Computed values

formula; symmetry; system; experiment; functional; remark; cell volume per atom [Å^3/atom]
InBi; F-43m; -; InBi (P4/nmm): volume 29.88 Å³/atom (diffraction); DFT (r2SCAN); -; 38.6
cubic RhSbV; F-43m, No. 216; -; -; DFT (PBEsol); -; 18.0
1:2 ordered perovskite barium magnesium tantalum oxide; -; -; volume 13.65 Å³/atom (diffraction); hybrid DFT (HSE06); -; 13.6
MgGa4; I4/m; -; -; DFT (PBEsol); -; 17.9
rhombohedral As2Ga4InP3; R3m, No. 160; -; -; DFT (r2SCAN); -; 22.3
tetragonal Ir5Pt3; P4/mmm, No. 123; under an applied pressure of 5 GPa; -; r²SCAN+SOC; -; 14.4
monoclinic InKS; P21/m, No. 11; -; -; DFT (LDA); doubtful: it relaxed to a cell whose proportions differ from the given one's by over 8%; 26.9
tetragonal Ag2CdPbS4; I-42m, No. 121; -; -; DFT (PBEsol); -; 24.5
2H-gallium monophosphide; -; uniaxial strain ε = -0.8% along [11-20]; unstrained GaP (F-43m): volume 20.24 Å³/atom (diffraction); DFT (PBEsol); -; 20.0
hexagonal ordered Mg0.5Zn0.5O; P-6m2, No. 187; uniaxial strain ε = +0.8% along [1-100]; -; DFT (LDA); -; 10.9
tetragonal AsAu2CuTe4; I-42m, No. 121; -; -; MACE-MPA-0 (machine-learned potential); -; 30.3
tetragonal copper monoxide (CuO); P42/mmc, No. 131; uniaxial strain ε = -0.8% along [100]; unstrained CuO (C2/c): volume 10.13 Å³/atom (diffraction); DFT (PBEsol); -; 10.7
hexagonal Cu6GePd; P-6m2, No. 187; -; -; MACE-MPA-0 (machine-learned potential); -; 12.9
Ba2NF; R-3m; -; -; BLYP; -; 24.4
Ni4Au; R-3m; at 6 GPa; -; EAM (force field); -; 11.9
trigonal AgIn3La2; P3m1, No. 156; -; -; HISS+SOC; -; 27.7